Calculated properties

BeLa2Sb2Te (space group P-6m2, No. 187) by r²SCAN+rVV10 -> atomic volume 38.4 Å³ per atom
MoSSe (space group P63mc, No. 186) by PET-MAD-S 1.6+D3(BJ) (machine-learned potential) -> atomic volume 19.1 Å³ per atom
LiMg2 (space group P-3m1, No. 164) by GGA-PBE -> electronic density of states near the Fermi level (within about 0.2 eV) 0.438 states/eV per atom
InTe (space group Fm-3m), at 4 GPa by PBE+D3 -> atomic volume 28.3 Å³ per atom; vs measured: InTe (Fm-3m) at ambient pressure: volume = 29.22 Å³/atom (diffraction)
ZrTi2GeO8 (space group P2, No. 3), +3% uniaxial strain along [010], other dimensions held by GLLB-SC -> electron effective mass m* 1.77 m0
InAl2As2Sb (space group Cm, No. 8) by MACE-MPA-0+D3(BJ) (machine-learned potential) -> compression modulus 66 GPa
TiSi (space group Cmmm, No. 65) by PET-MAD-S 1.6 (machine-learned potential) (remark: without LO-TO splitting) -> highest Γ-point phonon frequency 363 cm^-1
FeNiB2 (space group P21/m, No. 11), -0.75% uniaxial strain along [100] by GGA-PBEsol -> electronic density of states near the Fermi level (within about 0.2 eV) 0.394 states/eV per atom, energy difference ΔE with respect to the unstrained lattice 0.536 meV/atom, uniaxial stress (+ tensile, − compressive) -2.637 GPa
AuIn (space group Cm) by WC -> electronic density of states near the Fermi level (within about 0.2 eV) 0.368 states/eV per atom
Rb6OBr4 (space group R-3c, No. 167) by PET-MAD-S 1.6 (machine-learned potential) -> atomic volume 37.4 Å³ per atom; vs measured: volume = 36.95 Å³/atom (diffraction)
ScTaO4 (space group P-4m2, No. 115) by WC -> calculated lowest direct bandgap 2.958 eV
TaPtTe4 (space group P2/m, No. 10) by PBE+D3(BJ) -> atomic volume 26.0 Å³ per atom